{"compound": "CsAgS3", "space_group": "C2/c", "method": "HSE06", "calculated smallest direct gap [eV]": 2.750, "hole mass (harmonic mean over directions) [m_e]": 3.164}
{"compound": "cubic TaBiSr2O6", "space_group": "Fm-3m, no. 225", "method": "HSE06", "calculated smallest direct gap [eV]": 3.325}
{"compound": "orthorhombic Mg4SSe3", "space_group": "Amm2, no. 38", "system": "(001)-plane biaxial strain: +3.6%, cell clamped out of plane", "method": "DD-r²SCANH", "calculated smallest direct gap [eV]": 4.160}
{"compound": "KO", "space_group": "Cmce", "system": "+0.75% uniaxial strain along [100]", "method": "B1WC", "calculated smallest direct gap [eV]": 3.923}
{"compound": "rhombohedral Ga3AlO6", "space_group": "R3, no. 146", "observed": "Al0.5Ga1.5O3 (alloy, monoclinic beta, C2/m): band gap = 5.15 eV (film, XPS energy loss onset)", "method": "HSE06@PBE", "calculated smallest direct gap [eV]": 5.276}
{"compound": "monoclinic Ag2CO3", "method": "DD-r²SCANH", "calculated smallest direct gap [eV]": 3.671}
{"compound": "monoclinic V2MgO6", "space_group": "C2/m, no. 12", "method": "SCAN", "calculated smallest direct gap [eV]": 2.962}
{"compound": "InGa2Al3As6", "space_group": "P3m1", "system": "+0.8% uniaxial strain along [11-20]", "method": "r2SCAN", "calculated smallest direct gap [eV]": 0.924}
{"compound": "triclinic C28H12F4N4O2S2", "space_group": "P-1, no. 2", "system": "pressurized to 4 GPa", "method": "rVV10", "remark": "doubtful: the cell isn't fully relaxed", "calculated smallest direct gap [eV]": 0.320}
{"compound": "rhombohedral GaAlO3", "space_group": "R3c, no. 161", "observed": "GaAlO3 (alloy, R-3c): band gap = 6.45 eV (film, XPS energy-loss onset)", "method": "mBJ", "calculated smallest direct gap [eV]": 6.031}
{"compound": "CF5NS2", "space_group": "P-1", "method": "GLLB-SC", "calculated smallest direct gap [eV]": 5.618}
{"compound": "CdIn2SiO6", "space_group": "R3", "method": "PBEsol", "calculated smallest direct gap [eV]": 1.300}
{"compound": "orthorhombic C2N2", "space_group": "Pbca, no. 61", "system": "pressurized to 0.5 GPa", "method": "GLLB-SC", "calculated smallest direct gap [eV]": 7.241}
{"compound": "orthorhombic Ca2C3", "space_group": "Pnnm, no. 58", "method": "HSE06", "calculated smallest direct gap [eV]": 2.715, "hole mass (harmonic mean over directions) [m_e]": 1.300}
{"compound": "hexagonal CoCuS2", "space_group": "P63/mmc, no. 194", "method": "M06", "calculated smallest direct gap [eV]": 2.980}
{"compound": "C7H8S", "space_group": "P21", "method": "DD-PBE0", "calculated smallest direct gap [eV]": 6.303}
{"compound": "Hf2Sn3Te10", "space_group": "P-3m1", "method": "MVS", "remark": "doubtful: the gap is so narrow that the bands may be crossed or inverted", "calculated smallest direct gap [eV]": 0.723}
{"compound": "tetragonal ZnCu2Sr2O2Se2", "space_group": "I4/mmm, no. 139", "observed": "band gap = 2.16 eV (powder, diffuse reflectance)", "method": "N12-SX", "calculated smallest direct gap [eV]": 2.047}
{"compound": "rhombohedral Ga3N2As", "space_group": "R32, no. 155", "method": "HSE06", "calculated smallest direct gap [eV]": 2.728, "hole mass (harmonic mean over directions) [m_e]": 1.649}
{"compound": "Pb3CdTe4", "space_group": "R-3m", "system": "-1.2% biaxial strain in the (0001) plane", "method": "r2SCAN", "calculated smallest direct gap [eV]": 1.154}
{"compound": "orthorhombic Hg4BeSe3S2", "space_group": "Imm2, no. 44", "system": "pressurized to 1 GPa", "method": "HSE06", "calculated smallest direct gap [eV]": 0.382}
{"compound": "trigonal Yb2O2S", "space_group": "P-3m1, no. 164", "system": "pressurized to 3 GPa", "method": "HSE06", "remark": "4f levels left out", "calculated smallest direct gap [eV]": 4.304, "hole mass (harmonic mean over directions) [m_e]": 0.814}
{"compound": "rhombohedral InAgS2", "space_group": "R-3m, no. 166", "observed": "InAgS2 (chalcopyrite, I-42d): band gap = 1.9 eV", "method": "HSE06", "calculated smallest direct gap [eV]": 0.907}
{"compound": "Ge2Bi2Se5", "system": "2D slab, -0.5% in-plane biaxial strain", "method": "sX-LDA", "calculated smallest direct gap [eV]": 1.023}
{"compound": "monoclinic Hf2Zr2S7Se", "space_group": "Cm, no. 8", "method": "AM05", "calculated smallest direct gap [eV]": 0.325}
{"compound": "y-Y2Si2O7", "system": "(001)-plane biaxial strain: +2%, cell clamped out of plane", "method": "HSE06", "calculated smallest direct gap [eV]": 6.996}
{"compound": "rhombohedral SnCdF6", "space_group": "R-3, no. 148", "method": "optB86b-vdW", "calculated smallest direct gap [eV]": 4.030}
{"compound": "trigonal Al3InAsSb3", "space_group": "P3m1, no. 156", "system": "same cell size and shape as GaAl3AsSb3", "method": "r2SCAN", "calculated smallest direct gap [eV]": 0.818}
{"compound": "CdZn2S2Se", "space_group": "R3m", "method": "WC", "calculated smallest direct gap [eV]": 0.628}
{"compound": "trigonal Mo2ZrSe8", "space_group": "P-3m1, no. 164", "method": "HSE06+D3(BJ)", "calculated smallest direct gap [eV]": 0.576}
{"compound": "trigonal YBaO6I", "space_group": "P312, no. 149", "method": "LC-ωPBE", "calculated smallest direct gap [eV]": 9.532}
{"compound": "PbH3F2NOS", "space_group": "P-1", "system": "at 0.5 GPa", "method": "HSE06+D3", "calculated smallest direct gap [eV]": 5.746}